tetragonal Na2SrV4O12 (sodium strontium vanadium oxide) (P4/nbm), +1.5% uniaxial strain along [110] / PBEsol / a-axis length: 10.61 angstrom / lattice parameter c: 4.970 angstrom / ρ: 3.143 g/cm3 / mean nearest-neighbor separation: 1.810 angstrom / shortest V–neighbor distance in the first coordination shell: 1.650 angstrom / distance from V to its farthest first-shell neighbor: 1.799 angstrom; vs lab value: unstrained Na2SrV4O12 (P4/nbm): a = 10.634, c = 4.962 Å (powder diffraction)
diopside (CaMgSi2O6) (C2/c), -2% biaxial strain in the (001) plane / r2SCAN / a-axis length: 9.556 angstrom / unit cell dimension b: 8.732 angstrom / lattice parameter c: 5.284 angstrom / ρ: 3.379 g/cm3 / mean nearest-neighbor separation: 1.720 angstrom / shortest O–neighbor distance in the first coordination shell: 1.584 angstrom; vs lab value: CaMgSi2O6 (C2/c): a = 9.747, b = 8.932, c = 5.249 Å (powder XRD, on the paper's own axes); unstrained CaMgSi2O6 (diopside, C2/c): density = 3.27 g/cm³ (298 K, natural)
rhombohedral ordered In0.5Al0.5N (R3m), at 8 GPa / PBEsol / a-axis length: 3.248 angstrom / lattice parameter c: 16.19 angstrom / ρ: 5.721 g/cm3 / mean nearest-neighbor separation: 1.924 angstrom / avg. NN distance at the N site (4 neighbors): 2.006 angstrom
hexagonal Ir-Cu-Al compound IrCuAl6 (P-6m2) / PBE / a-axis length: 4.340 angstrom / lattice parameter c: 7.665 angstrom / ρ: 5.545 g/cm3 / mean nearest-neighbor separation: 2.507 angstrom / shortest Ir–neighbor distance in the first coordination shell: 2.506 angstrom / distance from Ir to its farthest first-shell neighbor: 2.839 angstrom
Ga5AlN5P (P3m1) / PBEsol / a-axis length: 3.260 angstrom / lattice parameter c: 16.22 angstrom / ρ: 5.304 g/cm3 / mean nearest-neighbor separation: 1.970 angstrom / shortest P–neighbor distance in the first coordination shell: 2.211 angstrom / distance from P to its farthest first-shell neighbor: 2.361 angstrom
trigonal SnPtS4 (tin platinum sulfide) (P-3m1), +1.5% biaxial strain in the (0001) plane / PBE+D3(BJ) / a-axis length: 3.670 angstrom / lattice parameter c: 10.38 angstrom / ρ: 6.063 g/cm3 / mean nearest-neighbor separation: 2.499 angstrom / shortest Sn–neighbor distance in the first coordination shell: 2.581 angstrom / distance from Sn to its farthest first-shell neighbor: 2.581 angstrom
rhombohedral ordered ZrGe0.5Si0.5O4 (R3m), at 1.5 GPa / PBE / a-axis length: 5.919 angstrom / lattice parameter c: 29.11 angstrom / ρ: 2.319 g/cm3 / mean nearest-neighbor separation: 1.727 angstrom / shortest Si–neighbor distance in the first coordination shell: 1.629 angstrom / distance from Si to its farthest first-shell neighbor: 1.636 angstrom
trigonal CaZn2P2 (calcium zinc phosphide) (P-3m1), -2% biaxial strain in the (0001) plane / PBEsol / a-axis length: 3.907 angstrom / lattice parameter c: 6.809 angstrom / ρ: 4.295 g/cm3 / mean nearest-neighbor separation: 2.472 angstrom / shortest Ca–neighbor distance in the first coordination shell: 2.873 angstrom / distance from Ca to its farthest first-shell neighbor: 2.873 angstrom; vs lab value: unstrained CaZn2P2 (trigonal P-3m1 Zintl phase): a = 4.038, c = 6.836 Å (powder X-ray diffraction refinement)
cubic LiCuS (lithium copper sulfide) (F-43m) / PBEsol / a-axis length: 5.484 angstrom / ρ: 4.130 g/cm3 / mean nearest-neighbor separation: 2.375 angstrom
orthorhombic ordered Sn0.5Si0.25Ge0.25O2 (Cmmm) / PBEsol / a-axis length: 6.361 angstrom / unit cell dimension b: 6.488 angstrom / lattice parameter c: 6.013 angstrom / ρ: 6.238 g/cm3 / mean nearest-neighbor separation: 1.864 angstrom / shortest Si–neighbor distance in the first coordination shell: 1.788 angstrom
trigonal ordered Ge0.875Sn0.125 (P3m1) / PBE / a-axis length: 4.154 angstrom / lattice parameter c: 13.61 angstrom / ρ: 5.121 g/cm3 / mean nearest-neighbor separation: 2.517 angstrom / shortest Sn–neighbor distance in the first coordination shell: 2.607 angstrom / distance from Sn to its farthest first-shell neighbor: 2.692 angstrom
FePd (Pm-3m) / r2SCAN (remark: not the ground state) / a-axis length: 3.040 angstrom / ρ: 9.593 g/cm3 / mean nearest-neighbor separation: 2.633 angstrom